{"formula": "monoclinic silver carbonate", "case": "substitutional Pb impurity at the Ag site (PbAg), 1 in 12", "xc": "HSE06", "computed widest gap near the Fermi level [eV]": 1.900, "computed gap between filled and empty levels [eV]": 0.000, "measured": "undoped Ag2CO3 (monoclinic, P21/m): band gap = 2.36 eV (powder, UV-vis diffuse reflectance)"}
{"formula": "stannite-type copper cadmium tin selenide", "case": "substitutional Si impurity at the Sn site (SiSn), 20% Si", "xc": "rev-vdW-DF2", "computed widest gap near the Fermi level [eV]": 0.268, "computed gap between filled and empty levels [eV]": 0.000, "measured": "undoped Cu2CdSnSe4 (tetragonal, I-42m): band gap = 0.96 eV"}
{"formula": "W2S3Te", "case": "substitutional Se impurity at the S site (SeS) (site 2 of 3) in a sheet, 8.33% Se", "xc": "HSE06", "computed widest gap near the Fermi level [eV]": 2.097, "computed gap between filled and empty levels [eV]": 2.097}
{"formula": "rhombohedral Na3InCl6", "sg": "R3, No. 146", "case": "substitutional Pb impurity at the Na site (PbNa) (site 3 of 3), 1 in 9", "xc": "N12", "computed widest gap near the Fermi level [eV]": 2.388, "computed gap between filled and empty levels [eV]": 0.119}
{"formula": "monoclinic In5Al3P2As6", "sg": "Cm, No. 8", "case": "substitutional Ge impurity at the P site (GeP) (next to 2 Al and 2 In), 1 in 4", "xc": "LDA", "computed widest gap near the Fermi level [eV]": 0.243, "computed gap between filled and empty levels [eV]": 0.000}
{"formula": "monoclinic RbAgZnSe2", "sg": "C2/m, No. 12", "xc": "DD-PBE0", "computed widest gap near the Fermi level [eV]": 2.806, "computed gap between filled and empty levels [eV]": 2.806}
{"formula": "AgBC4N4", "sg": "No. 215", "case": "substitutional copper impurity at the boron site, 1/4 substitution", "xc": "r²SCAN", "remark": "doubtful", "computed widest gap near the Fermi level [eV]": 1.835}
{"formula": "monoclinic UPd2S4", "sg": "C2/c, No. 15", "case": "substitutional Se impurity at the S site (SeS), 1 in 16", "xc": "LDA", "remark": "doubtful: the moment doesn't fit the electron count, so bands are partly filled on this k-mesh", "computed widest gap near the Fermi level [eV]": 0.328, "computed gap between filled and empty levels [eV]": 0.000}
{"formula": "LiSbS2", "sg": "R-3", "case": "neutral Cu interstitial, 48-atom cell", "xc": "HSE06", "computed widest gap near the Fermi level [eV]": 1.695, "computed gap between filled and empty levels [eV]": 0.000}
{"formula": "tetragonal BaMgPF", "sg": "P4/nmm, No. 129", "case": "neutral Mg monovacancy (VMg), 64-atom cell", "xc": "HSE06", "computed widest gap near the Fermi level [eV]": 1.841, "net spin moment of the cell [μB]": 2, "largest spin moment on one atom [μB]": 0.179}
{"formula": "orthorhombic Rb4AuBr3", "sg": "Cmmm, No. 65", "case": "neutral Br self-interstitial (Br_i), 32-atom cell", "xc": "RS-DDH", "remark": "doubtful", "computed widest gap near the Fermi level [eV]": 2.582}
{"formula": "K2NiF4-type Ca2SiO4", "sg": "I4/mmm", "case": "Ni substituting for Ca, 10% Ni", "xc": "HSE06", "computed widest gap near the Fermi level [eV]": 4.139, "computed gap between filled and empty levels [eV]": 4.139, "net spin moment of the cell [μB]": 2, "largest spin moment on one atom [μB]": 1.752}